Calculated properties

AgGaP2S6 (C2, #5) by HSE06 -> computed band gap 1.90 eV
NaLaTiO4 (P4/nmm) by HSE06 -> computed band gap 4.25 eV
LaLuCu4 (P6/mmm, #191) by r2SCAN -> computed band gap 0.00 eV
RbNb(BO3)2 (R-3m, #166) by r2SCAN -> computed band gap 2.68 eV
Sr2BiTaO6 (R3, #146) by r2SCAN -> computed band gap 3.27 eV
Sr2MgO2Cl2 (I4/mmm) by HSE06 -> computed band gap 5.32 eV
OsSi4P4 (P1, #1) by r2SCAN+rVV10 -> computed band gap 1.59 eV
pyrochlore PbSnO3 by HSE06 -> computed band gap 0.00 eV; vs experiment: band gap = 2.8 eV (powder, UV-vis diffuse reflectance)
ThNBr (P4/nmm, #129) by HSE06 -> computed band gap 3.67 eV
Ni2RuZnGa2 (Pmma) by r2SCAN -> computed band gap 0.00 eV
BaSr6O2(O2)5 (C2/m, #12) by HSE06 -> computed band gap 4.83 eV
VBO4 (I-4) by HSE06 -> computed band gap 4.55 eV